First-principles data

With r²SCAN, we obtain for Hg4SSe3 (R-3m, rhombohedral) (remark: doubtful) a density of electronic states g(E) within roughly 0.2 eV on either side of the Fermi level of 0.460 states/eV per atom.
With PET-MAD-S 1.6 (machine-learned potential), we obtain for Ir2RuNb (P4/mmm, tetragonal) a lowest optical phonon frequency at Γ (imaginary shown as negative) of 114.1 cm⁻¹.
Calculations on Ru6NbTa3 (Amm2, orthorhombic) with r²SCAN yield a D_calc of 13.21 g/cc, a nearest-neighbor distance averaged over all atoms of 2.620 Å, a unit cell dimension a of 4.479 Å, a lattice parameter b of 4.480 Å, a c of 15.57 Å and an average distance from Ta to its 8 nearest neighbors of 2.683 Å.
With r²SCAN, we obtain for YIn2ScN4 (Pm) a hole conductivity effective mass (directional harmonic mean) of 1.544 m_e.
Calculations on PbSiC (Imm2, orthorhombic) with GGA-PBEsol yield a lowest optical phonon frequency at Γ (imaginary shown as negative) of 51.96 cm⁻¹.
Calculations on tetragonal strontium titanium trioxide (I4/mcm, tetragonal) (ε_[100] = -1%, uniaxial) with r²SCAN yield a computed electronic band gap of 2.32 eV. As measured, SrTiO3 (perovskite, I4/mcm) has a band gap of 3.25 eV (single crystal, 8 K, time-gated photoluminescence).
With GGA-PBEsol, we obtain for YAcNa2S4 (P2/m, monoclinic) (under an applied pressure of 4.5 GPa) (remark: without LO-TO splitting) an ω_max(Γ) of 290 cm⁻¹.
Calculations on Pd3W2MoHf6 (Cmmm, orthorhombic) with r²SCAN yield a cell volume per atom of 18.1 Å3/atom.
With ωB97X, we obtain for Cs2H2FBr3 (Fmm2) a computed minimum direct band gap of 9.216 eV.
Calculations on strontium scandate (Ama2, orthorhombic) (biaxial ε_∥ = -0.5%, (010) plane) with GGA-PBEsol yield an E(ε) − E(0) of 0.249 meV per atom and a mean in-plane stress (negative in compression) of -0.474 GPa.
With GGA-PBEsol, we obtain for β-trisilicon tetranitride ([0001], [11-20] shear strain component = +1.12%) a lowest optical phonon frequency at Γ (imaginary shown as negative) of 173.9 cm⁻¹.
With HSE, we obtain for ScLiSe2 (P-3m1, trigonal) (remark: doubtful: it includes the strain energy of another functional's geometry) a heat of formation of -1.81 eV/atom.
With B1WC, we obtain for Rb2SCl6 (Fm-3m, cubic) (ε_[111] = +1%, uniaxial) a computed minimum direct band gap of 3.267 eV.
With GGA-PBEsol, we obtain for CaY2SnO6 (R3) (+4.5% biaxial strain in the (10-10) plane, other dimensions held) an E(ε) − E(0) of 46.29 meV per atom and a mean in-plane stress (negative in compression) of 10.93 GPa.
Calculations on AcRbS2 (P63/mmc, hexagonal) with HSE yield a computed electronic band gap of 3.79 eV.
Calculations on ZnAgY4 (P4/mmm, tetragonal) with SCAN+rVV10 yield a cell volume per atom of 26.6 Å3/atom.
With MEAM (force field), we obtain for fcc Ca (Fm-3m) (+1.5% uniaxial strain along [111]) an E(ε) − E(0) of 0.765 meV per atom and a σ_uniaxial (tensile > 0) of 0.374 GPa.
Calculations on GaAlTa8Ge2 (P422, tetragonal) with r²SCAN yield a cell volume per atom of 16.8 Å3/atom.
Calculations on CrMo3 (Immm, orthorhombic) with HSE (remark: without LO-TO splitting) yield an ω_max(Γ) of 313 cm⁻¹.
With PET-OMat-S (machine-learned potential), we obtain for Cu2Pd (C2/m, monoclinic) (under an applied pressure of 8 GPa) a cell volume per atom of 12.5 Å3/atom.
With r2SCAN+D3(BJ), we obtain for BTe (P-3m1, trigonal) (remark: doubtful: two programs disagree under rev-vdW-DF2) a c of 7.635 Å.
Calculations on GeSi2 (P-3m1) with r²SCAN yield a computed minimum direct band gap of 1.521 eV.
With MACE-MPA-0 (machine-learned potential), we obtain for SrBaAsI (R3m, rhombohedral) (biaxial ε_∥ = +1.6%, (11-20) plane) an E(ε) − E(0) of 2.429 meV per atom and a mean in-plane stress (negative in compression) of 0.566 GPa.
With PBEsol+D3(BJ), we obtain for CdHg3Se4 (R3m) (at 0.5 GPa) a computed electronic band gap of 0.00 eV.
Calculations on GaInAg2Se2Te2 (C2, monoclinic) (biaxial ε_∥ = +2%, (001) plane) with PET-OMAD-S+D3(BJ) (machine-learned potential) yield a cell volume per atom of 28.0 Å3/atom.
Calculations on SnZn2SiP4 (I-4, tetragonal) with GGA-PBEsol yield a lowest optical phonon frequency at Γ (imaginary shown as negative) of 89.47 cm⁻¹, a mean electronic dielectric constant ε_∞ of 11.57, a lattice thermal conductivity at 300 K, averaged over x, y and z of 27.06 W/(m K), a 300 K lattice thermal conductivity (LTC) transverse to the c axis of 27.79 W/(m K), a lattice thermal conductivity parallel to c (300 K) of 25.59 W/(m K) and an isotropic average of the lattice thermal conductivity tensor at 300 K in the absence of isotopic disorder of 29.33 W/(m K).
With GGA-PBEsol, we obtain for BaSrTe2 (R-3m) (-1.5% uniaxial strain along [11-20]) (remark: without LO-TO splitting) an ω_max(Γ) of 135 cm⁻¹.
With HSE, we obtain for Ru2SrSiAs (I4mm, tetragonal) a cell volume per atom of 18.4 Å3/atom.
Calculations on tricalcium diarsenide (P-3m1, trigonal) with GGA-PBEsol yield a D_calc of 3.313 g/cc, a nearest-neighbor distance averaged over all atoms of 2.938 Å, a unit cell dimension a of 4.836 Å, a c of 6.683 Å and a first-shell ⟨d⟩ at the Ca site of 3.020 Å. Experimentally, Ca3As2 (phase not stated) has a density of 3.031 g/cm³ (298 K).
Calculations on InAg5F8 (C2/m, monoclinic) with M06-SX yield a computed minimum direct band gap of 2.502 eV.
With PET-OMat-S+D3(BJ) (machine-learned potential), we obtain for Al2BAs2Sb (Imm2, orthorhombic) a lowest optical phonon frequency at Γ (imaginary shown as negative) of 92.93 cm⁻¹, a lattice thermal conductivity at 300 K, averaged over x, y and z of 58.20 W/(m K) and an isotropic average of the lattice thermal conductivity tensor at 300 K in the absence of isotopic disorder of 59.57 W/(m K).
Calculations on Co4P4SeS3 (R3, rhombohedral) (biaxial ε_∥ = +2.4%, (10-10) plane) with GGA-PBEsol (remark: doubtful) yield a static relative permittivity of 28.5.